DFT results

formula; symmetry; case; functional; remark; theoretical E_g [eV]; lab value
CaCN2; R-3m; -; DFT-LDA; -; 3.3; -
Cu2InGaTe4; I-42m, No. 121; ε_biax = +1% in the (001) plane; DFT-LDA; -; 0.0; Cu2InGaTe4 (alloy, I-42d): band gap 1.27 eV (film, optical absorption)
MgLaZn2Ge2; P-3m1; -; HSE06 hybrid DFT; -; 0.0; -
fluorite-type CoSi2; -; under biaxial strain of +3% in the (110) plane, other dimensions fixed; r2SCAN meta-GGA; -; 0.0; -
GaAl3BP5; R3m, No. 160; ε_biax = -1% in the (0001) plane; DD-PBE0; -; 1.7; -
Sr3GeO; Imma, No. 74; -; HSE06 hybrid DFT; -; 0.6; -
ZrSi2-type HfSi2; -; at 8 gigapascals; r2SCAN meta-GGA; -; 0.0; HfSi2 (Cmcm) at ambient pressure: band gap 0 eV (metallic, no gap)
Ag2In2Zr2Te5Se; Pm; -; AM05; -; 0.0; -
NaLa2CsTe4; P2/m, No. 10; at the lattice parameters of NaLa2TlTe4; HSE06 hybrid DFT; -; 2.0; -
cubic perovskite BaCrO3; -; -; r2SCAN meta-GGA; not the ground state; 0.0; -
RaMg2S3; Immm; -; DFT (PBEsol); -; 2.1; -
Ta10MoW; C2/m, No. 12; -; BEEF-vdW; -; 0.0; -
Cr2Pd; P4/nmm; at 2 GPa; HSE06 hybrid DFT; -; 0.0; -
Al2WO6; P-31m, No. 162; at 7.5 gigapascals; SCAN; -; 2.9; -
Zr4Si4Se3S; I4mm, No. 107; -; HSE06 hybrid DFT; -; 0.0; -
ZrHfRu2; Fm-3m, No. 225; -; AM05; -; 0.0; -
SiGe3S4Se4; P1, No. 1; -; DFT (PBEsol); -; 1.7; -
Al3InS4Se2; Cm; -; r2SCAN+D4; -; 2.7; -
Pb2BiNbO6; C2/m; -; DD-RSH-CAM; -; 3.1; -
rock-salt InN; Fm-3m, No. 225; [110], [001] shear strain component = +4.5%; r2SCAN+D3(BJ); -; 0.4; unstrained InN (P63mc): band gap 0.7 eV (300 K, direct)
Al3P2Sb; P3m1, No. 156; uniaxial ε_[11-20] = -2.4%, ε_⊥ = 0; HSE06 hybrid DFT; -; 0.5; -
BaPtBiO6; P312, No. 149; +0.5% [11-20] uniaxial strain; v2-sregTM; -; 0.0; -
Ga2Se3; I4_1md, No. 109; under biaxial strain of +2.4% in the (001) plane, other dimensions fixed; DD-RSH-CAM; -; 3.2; unstrained Ga2Se3 (phase not stated): band gap 2.0 eV
SrAg4; I4/mmm; -; HSE06 hybrid DFT; -; 0.0; -